In the lab, SnBaO3 (Pm-3m) shows a refractive index of 2.35 (cubic perovskite, single crystal, at 355 nm) and an electronic permittivity of 4.3 (cubic perovskite, single crystal, 300 K, spectroscopic ellipsometry). With r²SCAN shifted to the HSE06 gap, we obtain for cubic perovskite SnBaO3 a long-wavelength refractive index of 2.00, a high-frequency dielectric constant ε∞ of 4.01, an index of refraction n for 589 nm light of 2.06, a direct optical absorption onset E_onset at 1 μm⁻¹ of 2.97 eV, a calculated energy difference ΔE (absorption onset minus band gap) of 0.46 eV and a direct optical absorption onset E_onset at 10 μm⁻¹ of 5.55 eV.